First-principles data

[PBEsol+SOC] magnesium gold oxide MgAu₂O₄ in C2/c, neutral gold vacancy defect (VAu), supercell size: 28 atoms (remark: doubtful: the moment doesn't fit the electron count, so bands are partly filled on this k-mesh): net spin magnetic moment per cell = 2.809 Bohr magnetons, largest atomic spin magnetic moment = 0.521 Bohr magnetons, maximum absolute site-resolved orbital moment m_orb = 0.079 Bohr magnetons
[DFT-HSE06] intermetallic Nb₄W₃Mo₄, (110)-oriented film, about 9 Å thick, orientation given in the ordered crystal's axes, with chromium in place of the outermost tungsten: WF = 4.13 eV
[DFT-HSE06] Zn₃Cd₂STe₄ in Cm, neutral interstitial hydrogen (Hᵢ), 40-atom host supercell, chemical potentials taken from the elemental phases (remark: doubtful: it includes the strain energy of another functional's geometry): defect formation enthalpy ΔH_f = 1.18 eV
[r2SCAN+rVV10] intermetallic ScZr₂Co(110) in Pnma, 7.6 Å thin film (remark: doubtful: it includes the strain energy of another functional's geometry): surface energy per unit area = 1.92 J m-2
[DFT-r2SCAN] vanadium indium aluminum oxide VIn₂AlO₆ in R3, substitutional cobalt on the vanadium site (Co(V)), 1 out of 4: ΔE_sub = 3.25 eV
[DFT-HSE06] intermetallic MgIn₆Sn₂(112̄0) in P3̄m1, 5.2 Å thin film: calculated energy gap = 0.00 eV
[DFT-HSE06] Al₂Cu₂S₃Te in C2, substitutional antimony on the tellurium site (SbTe), 1 out of 4: calculated maximum bandgap in the neighbourhood of the Fermi energy = 1.124 eV, calculated highest occupied to lowest unoccupied eigenvalue gap = 0.540 eV, net spin magnetic moment per cell = 1 Bohr magnetons, largest atomic spin magnetic moment = 0.372 Bohr magnetons
[DFT-PBEsol] scandium indium sulfide Sc₃InS₆ in R3, substitutional arsenic on the sulfur site (AsS) (site 2 of 2), 1 out of 24: net spin magnetic moment per cell = 1 Bohr magnetons, largest atomic spin magnetic moment = 0.386 Bohr magnetons
[r2SCAN+rVV10] L12 Rh₃Ta, substitutional sodium on the tantalum site (NaTa), 1 out of 8: ΔE_sub = 3.77 eV
[SevenNet-0 (machine-learned potential)] SrMg2P2O8 in P-3: cell volume per atom = 14.7 Å3/atom
[DFT-r2SCAN] rubidium nickel oxide Rb₃NiO₂ in P4₂/mnm, (100) slab, 9.3 Å thin film (remark: doubtful): spin polarization P close to the Fermi level = -43.67 %
[DFT-PBEsol] intermetallic Ta₄Cr, (100)-oriented film, slab thickness ca. 7 Å, Miller indices {210} in the underlying cubic lattice, V substitution at the outermost Ta positions (remark: doubtful): largest atomic spin magnetic moment = 0.637 Bohr magnetons
[DFT-r2SCAN] Cu₂Sb₂S₅, substitutional titanium on the antimony site (TiSb) in a sheet, 1 out of 8: average nearest-neighbor distance at the 3-coordinate dopant site = 2.336 Å
[optPBE-vdW] Ti2RuNiGe2 in Pmn21, (110) surface, 9.7 Å film: N(E) within ~0.2 eV of E_F = 0.742 states/eV per atom
[DFT-HSE06] wurtzite InP in P6₃mc: calculated energy gap = 1.44 eV; vs observed: InP (P63mc): band gap = 1.42 eV (nanostructure, 300 K, photoluminescence)
[HISS] intermetallic HfZr₂ in P6/mmm: calculated energy gap = 0.00 eV; vs observed: HfZr2 (phase not stated): band gap = 0 eV (a metal, no gap)